NaSr2InI2Br4 [P1], under an applied pressure of 0.5 GPa; r²SCAN; relative change in volume ΔV/V0: -2.741 %
Sr2TiZrO6 [C2/m]; HISS; bulk modulus K: 186 GPa
GaTe [R-3m], uniaxial strain ∥ [11-20]: -0.75%; r2SCAN+D3(BJ); volume: 30.3 Å³/atom [observed: unstrained GaTe (C2/m): volume = 29.94 Å³/atom (diffraction)]
orthorhombic Sb2Se3 [Pnma], -3% biaxial strain in the (100) plane, other dimensions held; PET-OMat-S+D3(BJ) (machine-learned potential); strain energy Es: 15.06 meV/atom; average in-plane normal stress (+ tensile, − compressive): -3.357 GPa
SrAu2Cd [R-3m], lattice fixed to that of SrAu2In; PBEsol; ρph(300 K) in the ab plane: 8.689 μΩ-cm; e-ph resistivity at 300 K (I ∥ c): 30.58 μΩ-cm; λep: 0.370; electronic mean free path ℓ at 300 K: 12.19 nm
In3Al2GaP6 [C2/m]; r²SCAN; softest optical mode frequency at q = 0 (negative if unstable): 66.49 cm-1
Au3BiTe4 [C2/m], lattice fixed to that of Ag3BiTe4; PET-OMAD-S (machine-learned potential) (remark: without LO-TO splitting); top zone-centre optical mode: 161 cm-1
Fr2CaTe2 [Ibam]; PBEsol; direction-averaged hole mass mh (harmonic mean): 0.902 mₑ; Voigt–Reuss–Hill shear modulus: 4.24 GPa; aggregate Young's modulus Y (VRH): 11.58 GPa; Poisson's ratio (Voigt–Reuss–Hill average): 0.365; vL (polycrystal): 2.003 km/s
PbTaO3 [Pm-3m]; PET-MAD-S 1.6 (machine-learned potential); vL (polycrystal): 5.250 km/s; transverse sound velocity vt of the polycrystalline aggregate: 2.666 km/s; Debye temperature from elastic constants: 374.6 K
Li2SiF6 [P-31m]; HSE06; computed direct band gap: 11.26 eV
Sc2HfGa5 [I4mm]; PBEsol; softest optical mode frequency at q = 0 (negative if unstable): 72.88 cm-1; ρph(300 K) in the ab plane: 40.94 μΩ-cm; e-ph resistivity at 300 K (I ∥ c): 52.33 μΩ-cm; λep: 0.457; electronic mean free path ℓ at 300 K: 4.414 nm
Y3InO [Pm-3m]; PET-OMAD-S (machine-learned potential); Voigt–Reuss–Hill shear modulus: 50.49 GPa; aggregate Young's modulus Y (VRH): 126.3 GPa; elastic stiffness constant C11: 147.3 GPa; elastic stiffness constant C12: 52.86 GPa; elastic stiffness constant C44: 52.80 GPa; Poisson's ratio (Voigt–Reuss–Hill average): 0.251
Li2CN2 [R-3m]; PBEsol; E_form: -0.71 eV atom⁻¹
TaPd2Cu [I4/mmm]; r²SCAN; bulk resistivity × MFP, c direction: 25.33 10⁻¹⁶ Ω m²
LiGaSTe [Cc]; TASK; computed electronic band gap: 3.19 eV
CsBeAs [P63/mmc]; WC; computed direct band gap: 0.652 eV
Cu2InAlS4 [I-42m], uniaxial strain ∥ [001]: -4.5%; HSE06; computed direct band gap: 1.725 eV; strain energy Es: 6.702 meV/atom; uniaxial normal stress (compression negative): -2.287 GPa
MAX-phase V2GaC, under biaxial strain of +3% in the (0001) plane, other dimensions fixed; HSE06; computed electronic band gap: 0.00 eV
FrYSe2 [R-3m]; HISS; softest optical mode frequency at q = 0 (negative if unstable): 48.41 cm-1
KBSiS4 [I-4]; PBEsol; me*: 0.80 mₑ
CrAu2Pd [P4/mmm]; PBEsol (remark: without LO-TO splitting); top zone-centre optical mode: 209 cm-1
NbZr4TiN6 [P4mm]; PBEsol; bulk modulus K: 278 GPa
BaGeSb [P-6m2], lattice fixed to that of BaGeAs; HSE06 (remark: doubtful); Fermi velocity averaged over the Fermi surface: 7.229 10⁵ m/s
In5As3Sb2 [I-4m2]; revPBE0; computed electronic band gap: 0.62 eV [observed: InAs0.6Sb0.4 (random alloy without CuPt ordering, F-43m): band gap = 0.12 eV (film, 13 K, photoluminescence)]
MgCuZn2Se4 [I-42m]; HSE06 (remark: doubtful: the average over energy may be far from the value at the Fermi level itself, and can even change the other way); electronic DOS in a window of about ±0.2 eV centered on the Fermi energy: 0.549 states/eV per atom
InGaTe3 [P2_1/m]; MACE-MPA-0+D3(BJ) (machine-learned potential); E_form: -0.20 eV atom⁻¹
Ca2MgTe3 [P-3m1]; vdW-DF3-opt2 (remark: without LO-TO splitting); top zone-centre optical mode: 242 cm-1
La6InAgZn4 [I4/mmm], uniaxial strain ∥ [001]: +1.2%; r²SCAN; avg. transverse strain εT: -0.464 %
CaTiPt2Sn [I-4m2], on the lattice of CaTiPt2Al; HISS; softest optical mode frequency at q = 0 (negative if unstable): 83.41 cm-1
YTiRh2 [P4/mmm]; PET-OMat-S (machine-learned potential) (remark: without LO-TO splitting); top zone-centre optical mode: 275 cm-1
La2O2Se [I4/mmm], under biaxial strain of +1% in the (001) plane, other dimensions fixed; DD-RSH-CAM; computed direct band gap: 3.914 eV
Mg2Sn2Se3Te [Cm], -1% biaxial strain in the (100) plane; r²SCAN; a: 13.83 angstrom; cell parameter along the b axis: 4.096 angstrom; cell length c: 7.316 angstrom; D_calc: 5.293 g/cc; avg. NN distance rNN: 2.805 angstrom; minimum distance from Sn to its nearest neighbors: 2.902 angstrom